Experimentally, CuAlSe2 (I-42d) has a band gap of 2.71 eV (chalcopyrite). CAM-B3LYP predicts that chalcopyrite CuAlSe2 [I-42d] (on the r2SCAN structure) has a computed band gap of 4.98 eV.

In experiments on K3SbS4 (Cmc21), the highest zone-centre phonon is 390 cm⁻¹ (powder, Raman). revPBE gives orthorhombic potassium tetrathioantimonate (remark: without LO-TO splitting) a top optical phonon of 358 cm-1.

vdW-DF3-opt2 gives D03 triiron silicide a bulk modulus of 226 GPa.

Measurements on KTaO3 (Pm-3m) find a refractive index of 2.24 (cubic perovskite, at 633 nm, 298 K). revPBE gives cubic potassium tantalum oxide (remark: of the electrons alone, at long wavelengths) a refractive index of 2.33 and a birefringence of 0.000.

As measured, LiCl (Fm-3m) has a band gap of 9.4 eV (NaCl structure). HSE06 with spin-orbit coupling predicts that rock-salt lithium chloride (on the r2SCAN structure) has a computed band gap of 7.74 eV.

When LiBr (Fm-3m) is measured, the band gap is 7.6 eV (NaCl structure). HISS predicts that rock-salt lithium bromide [Fm$\bar{3}$m] (on the r2SCAN structure) has a computed band gap of 6.78 eV.

Experimentally, Cs2TeI6 (Fm-3m) has a = 11.691 Å (single crystal, 293 K, single-crystal X-ray diffraction). optB86b-vdW gives vacancy-ordered double perovskite cesium hexaiodotellurate a lattice constant a of 11.664 Å.

Measurements on SiC (F-43m) find a refractive index of 2.55 (3C). Measurements on SiC (phase not stated) find a size of the birefringence of 0.043 (visible). r2SCAN+D3 gives 3C-SiC [F-43m] (remark: of the electrons alone, at long wavelengths) a refractive index of 2.55 and a birefringence of 0.000.

Experiment gives ZnGa2O4 (Fd-3m) a bulk modulus of 233 GPa (spinel). vdW-DF3-opt2 predicts that spinel zinc gallium oxide has a bulk modulus of 178 GPa.

As measured, Cu3BiS3 (P212121) has a = 6.706 Å (300 K, powder XRD, on the paper's own axes). vdW-DF-cx gives Cu$_{3}$BiS$_{3}$ [P2$_{1}$2$_{1}$2$_{1}$] (remark: it relaxed far from the starting structure) a lattice constant a of 6.302 Å, a lattice constant b of 7.478 Å and a lattice constant c of 10.533 Å.

B3LYP gives ZrCa$_{3}$Si$_{2}$O$_{9}$ [P2$_{1}$/c] an electronic permittivity of 2.97.

PBE predicts that hafnium indium carbide MAX phase has a volume of 17.8 Å³/atom.